Computed values

compound, space group, theory, remark, E_f [eV/atom], expt.
Ag2ZnSiSe3S, Pmn21, SCAN, doubtful: it includes the strain energy of another functional's geometry, -0.46, -
BaRu₂C₂, "I4/mmm, No. 139", PET-OMat-S (machine-learned potential), -, 0.08, -
Sc₂MnOs₂Sn, "P3̄m1, No. 164", r²SCAN, -, -0.29, -
Ag2IrNiCu2Al2, P-4m2, r2SCAN+rVV10, doubtful: it includes the strain energy of another functional's geometry, -0.13, -
Zr₂Ni₂GaSb, "I4̄2d, No. 122", PET-OMat-S (machine-learned potential), -, -0.70, -
CsAuCdTe₂, "Cmme, No. 67", GGA-PBEsol, -, -0.54, -
CdHg₂In₃Sb₃Te₃, "Cm, No. 8", LDA, doubtful: it includes the strain energy of another functional's geometry, -0.14, -
Sr₅BaO₆, "C2/m, No. 12", r²SCAN, -, -2.93, -
Cu₄Sn₂Se₃STe₂, "P1, No. 1", LDA, -, -0.20, -
NiAuTe, "P4/nmm, No. 129", r2SCAN+rVV10, -, 0.03, -
CaAg2GaS4, I-42m, HSE, doubtful: it includes the strain energy of another functional's geometry, -0.82, -
VCr₃, "Immm, No. 71", RPA@r2SCAN, -, -0.04, -
LiAgO₂, "C2/m, No. 12", SCAN, -, -0.96, -
CdGa₄P₄Se, "R3m, No. 160", r2SCAN+D3(BJ), -, -0.52, -
Ag2TiSe3, Imm2, r²SCAN, -, -0.64, -
ZnBiO2I, I4mm, MACE-MPA-0 (machine-learned potential), -, -1.19, -
NiCN2, P-6m2, r²SCAN, -, 0.03, -
full-Heusler TiCo₂Sn, -, GGA-PBEsol, -, -0.43, "formation enthalpy = -154 kJ/mol (powder, 298 K, high-temperature direct synthesis calorimetry)"
BaInSnH, "P3m1, No. 156", PET-OMAD-S (machine-learned potential), -, -0.50, -
V₃Cr₅, "P4/mmm, No. 123", AM05, -, -0.08, -
VIr₅, "Cmmm, No. 65", GGA-PBEsol, -, -0.32, -
Sr₄Bi₂O, "I4mm, No. 107", LDA, doubtful: it includes the strain energy of another functional's geometry, -1.64, -
La₅YAu₄Ag₂, "I4mm, No. 107", LDA, doubtful: it includes the strain energy of another functional's geometry, -0.56, -
Be₃HgS₃Se, "R3m, No. 160", GGA-PBEsol, -, -0.71, -
KMgZnBO₃Br₂, "R3, No. 146", GGA-PBEsol, -, -2.06, -
Ag₂NiSn, "P4/mmm, No. 123", MACE-MPA-0 (machine-learned potential), -, 0.06, -
InGa₃AlP₅, "Imm2, No. 44", PET-OMat-S (machine-learned potential), -, -0.41, -
CoTiNi₂N, "P4/mmm, No. 123", MACE-MPA-0 (machine-learned potential), -, -0.11, -
H₂P₂ZrO₆, "P3̄, No. 147", r²SCAN, doubtful: it includes the strain energy of another functional's geometry, -2.27, -
Ti₂RuCu, "P4/mmm, No. 123", GAM, -, -0.27, -
K2CaCdSb2, P-4m2, r2SCAN+rVV10+SOC, -, -0.78, -
TiPt2S2Se4, P3m1, vdW-DF-cx, -, -0.74, -